DFT results

RbPbRhF₆ (F-43m, No. 216); RS-DDH; computed direct gap Eg,dir: 5.466 eV
C₁₄H₁₂O₈S₄ (P-1, No. 2), -1% [001] uniaxial strain; r2SCAN+D4; computed direct gap Eg,dir: 0.950 eV
C₂₀Cl₁₄N₄ (P-1, No. 2), P = 3 GPa; TPSSh; computed direct gap Eg,dir: 1.939 eV
CTe₂ (P4₂/mnm, No. 136); HSE12; computed direct gap Eg,dir: 2.564 eV; directional harmonic mean hole mass ⟨1/mh*⟩⁻¹: 0.646 m_e
In₂HfBr₂I₄ (C2/m, No. 12), biaxially strained by +1.5% in the (100) plane; DFT-HSE06; computed direct gap Eg,dir: 2.973 eV; E_strain: 1.052 meV atom⁻¹; average of the two in-plane principal stresses (tension taken as positive): 0.233 GPa
ZrPtS₃Se (Pm, No. 6); GW (G0W0 from HSE06); computed direct gap Eg,dir: 1.966 eV; median optical transition energy: 4.760 eV
pyrochlore-type Sc₂Si₂O₇; HSE03; computed direct gap Eg,dir: 5.439 eV
Mg₂TiO₄ (Imma, No. 74), -2.4% (010) biaxial strain, out-of-plane dimension fixed; DFT-PBEsol; computed direct gap Eg,dir: 3.394 eV
KAuPSe₃ (C2/m, No. 12); mBJ; computed direct gap Eg,dir: 1.939 eV [lab value: band gap = 1.93 eV (powder, 295 K, diffuse reflectance absorption edge)]
half-Heusler TiNiGe, +0.8% [111] uniaxial strain; HSEsol; computed direct gap Eg,dir: 1.797 eV; directional harmonic mean hole mass ⟨1/mh*⟩⁻¹: 0.736 m_e; E_strain: 0.733 meV atom⁻¹; stress along the uniaxial loading direction (positive for tension): 2.201 GPa
scheelite SrWO₄ (I4₁/a, No. 88), +3% strain along the [110] axis, no transverse cell relaxation; DD-RSH-CAM; computed direct gap Eg,dir: 7.795 eV
Ba2LaNbO6 (C2/m), +3% uniaxial strain along [010], other dimensions held; B1WC; computed direct gap Eg,dir: 4.514 eV
wolframite-type InVO₄ (P2/c, No. 13), biaxially strained by +1% in the (100) plane; DFT-HSE06; computed direct gap Eg,dir: 2.960 eV
LaLiTiO₄ (P4/nmm, No. 129), P = 9 GPa; DFT-PBEsol; computed direct gap Eg,dir: 2.887 eV
LaAgSeSO₈ (P3m1, No. 156), biaxially strained by -1.2% in the (0001) plane; DFT-HSE06; computed direct gap Eg,dir: 4.985 eV; E_strain: 1.650 meV atom⁻¹; average of the two in-plane principal stresses (tension taken as positive): -1.101 GPa
Li₂MgPbS₄ (I-4, No. 82); BLYP; computed direct gap Eg,dir: 1.181 eV
Al₄SSe₅ (C2/m, No. 12); DFT-HSE06; computed direct gap Eg,dir: 1.432 eV
Ag2HfSO6 (Fm-3m), at 10 GPa; DFT-PBEsol; computed direct gap Eg,dir: 2.656 eV
Ac₂SH₄ (R-3m, No. 166); TM; computed direct gap Eg,dir: 2.771 eV
Ga₂STe₂ (C2/m, No. 12); HSE06+D3(BJ); computed direct gap Eg,dir: 1.646 eV
C₁₄H₁₀N₄O₄ (P-1, No. 2), -2.4% [100] uniaxial strain; HSE06+D3(BJ); computed direct gap Eg,dir: 4.199 eV
AgCuInGaSe4 (I-4), +2% biaxial strain in the (100) plane; r2SCAN0; computed direct gap Eg,dir: 1.887 eV
Na₂ZnTiTe₄ (I-4, No. 82); DFT-r2SCAN; computed direct gap Eg,dir: 1.459 eV
Sn₂Pb₂GeSTe₄ (Imm2, No. 44), biaxially strained by +0.5% in the (001) plane; DFT (LDA); computed direct gap Eg,dir: 0.741 eV